{"formula": "BiSbSe2Te", "sg": "R3m", "xc": "PBE+D3(BJ)", "density ρ [g/cm3]": 7.087, "nearest-neighbor distance averaged over all atoms [Å]": 2.946, "lattice parameter a [Å]": 4.169, "c-axis length [Å]": 28.79, "average Bi-site bond length (6 nearest neighbors) [Å]": 2.962, "measured": "a = 4.16, c = 29.41 Å (powder XRD of crushed crystals)"}
{"formula": "HfN", "sg": "P-6m2", "xc": "GGA-PBE", "density ρ [g/cm3]": 13.18, "nearest-neighbor distance averaged over all atoms [Å]": 2.308, "lattice parameter a [Å]": 3.101, "c-axis length [Å]": 2.912, "shortest Hf nearest-neighbor distance [Å]": 2.308, "measured": "HfN (Fm-3m): density = 13.8 g/cm³"}
{"formula": "orthorhombic Pt3Fe2Ni", "sg": "Pmm2", "xc": "GGA-PBEsol", "density ρ [g/cm3]": 15.77, "nearest-neighbor distance averaged over all atoms [Å]": 2.578, "lattice parameter a [Å]": 2.680, "length of lattice vector b [Å]": 3.643, "c-axis length [Å]": 8.151, "average Pt-site bond length (12 nearest neighbors) [Å]": 2.680}
{"formula": "monoclinic TlAu3S2", "sg": "C2/m", "xc": "r²SCAN", "density ρ [g/cm3]": 9.322, "nearest-neighbor distance averaged over all atoms [Å]": 2.451, "lattice parameter a [Å]": 17.44, "length of lattice vector b [Å]": 4.450, "c-axis length [Å]": 8.291, "lattice parameter β (conventional cell) [degrees]": 107.9}
{"formula": "A15 Ta3Sn", "xc": "GGA-PBEsol", "density ρ [g/cm3]": 15.07, "nearest-neighbor distance averaged over all atoms [Å]": 2.709, "lattice parameter a [Å]": 5.263, "average Ta-site bond length (14 nearest neighbors) [Å]": 3.058, "measured": "a = 5.278 Å (beta-W type, polycrystal, X-ray diffraction)"}
{"formula": "monoclinic ZrSe2", "sg": "P2_1/c", "xc": "PBE+D3(BJ)", "density ρ [g/cm3]": 6.131, "nearest-neighbor distance averaged over all atoms [Å]": 2.680, "lattice parameter a [Å]": 6.252, "length of lattice vector b [Å]": 6.749, "c-axis length [Å]": 6.457, "lattice parameter β (conventional cell) [degrees]": 97.74, "measured": "ZrSe2 (hexagonal, P-3m1): density = 5.48 g/cm³"}
{"formula": "HfW2MoN2", "sg": "P4mm", "xc": "DFT-LDA", "density ρ [g/cm3]": 15.28, "nearest-neighbor distance averaged over all atoms [Å]": 2.143, "lattice parameter a [Å]": 3.072, "c-axis length [Å]": 7.719, "mean distance between the Mo site and its first-shell neighbors [Å]": 2.058}
{"formula": "rhombohedral TaMo", "sg": "R-3m", "xc": "r²SCAN", "density ρ [g/cm3]": 13.75, "nearest-neighbor distance averaged over all atoms [Å]": 2.758, "lattice parameter a [Å]": 9.165, "c-axis length [Å]": 5.516}
{"formula": "rhombohedral Sc2B3N5", "sg": "R3m", "xc": "GGA-PBEsol", "density ρ [g/cm3]": 3.632, "nearest-neighbor distance averaged over all atoms [Å]": 1.679, "lattice parameter a [Å]": 2.861, "c-axis length [Å]": 37.21, "mean distance between the Sc site and its first-shell neighbors [Å]": 1.972}
{"formula": "rhombohedral Hf2Si3C5", "sg": "R3m", "xc": "rev-vdW-DF2", "density ρ [g/cm3]": 6.644, "nearest-neighbor distance averaged over all atoms [Å]": 1.852, "lattice parameter a [Å]": 3.066, "c-axis length [Å]": 46.16, "mean distance between the Hf site and its first-shell neighbors [Å]": 2.087}
{"formula": "hexagonal MoIr9", "sg": "P-6m2", "xc": "GGA-PBEsol", "density ρ [g/cm3]": 21.37, "nearest-neighbor distance averaged over all atoms [Å]": 2.695, "lattice parameter a [Å]": 2.726, "c-axis length [Å]": 22.05, "average Ir-site bond length (12 nearest neighbors) [Å]": 2.719}
{"formula": "hexagonal ordered Ir2Si0.5Ge0.5", "sg": "P-6m2", "xc": "GGA-PBEsol", "density ρ [g/cm3]": 17.37, "nearest-neighbor distance averaged over all atoms [Å]": 2.509, "lattice parameter a [Å]": 4.190, "c-axis length [Å]": 5.468, "mean distance between the Ir site and its first-shell neighbors [Å]": 2.710}
{"formula": "trigonal NbPbC2", "sg": "P-3m1", "xc": "GGA-PBEsol", "density ρ [g/cm3]": 8.188, "nearest-neighbor distance averaged over all atoms [Å]": 2.147, "lattice parameter a [Å]": 3.605, "c-axis length [Å]": 11.68, "average Pb-site bond length (5 nearest neighbors) [Å]": 2.770}
{"formula": "cubic NiS", "sg": "Fm-3m", "case": "+0.5% biaxial strain in the (001) plane", "xc": "GGA-PBEsol", "density ρ [g/cm3]": 5.929, "nearest-neighbor distance averaged over all atoms [Å]": 2.321, "minimum first-shell coordination distance d_min of Ni [Å]": 2.321, "longest center-to-vertex distance in the Ni coordination polyhedron [Å]": 2.340, "strain perpendicular to the (001) plane [%]": -0.279, "measured": "unstrained NiS (millerite, R3m): density = 5.41 g/cm³"}
{"formula": "tetragonal ZrVN2", "sg": "P4/mmm", "xc": "GGA-PBEsol", "density ρ [g/cm3]": 6.814, "nearest-neighbor distance averaged over all atoms [Å]": 2.178, "lattice parameter a [Å]": 3.085, "c-axis length [Å]": 4.356, "average V-site bond length (6 nearest neighbors) [Å]": 2.181}
{"formula": "monoclinic HfSnO4", "sg": "P2/c", "xc": "GGA-PBE", "density ρ [g/cm3]": 8.030, "nearest-neighbor distance averaged over all atoms [Å]": 2.063, "lattice parameter a [Å]": 4.865, "length of lattice vector b [Å]": 5.806, "c-axis length [Å]": 5.290, "lattice parameter β (conventional cell) [degrees]": 91.02}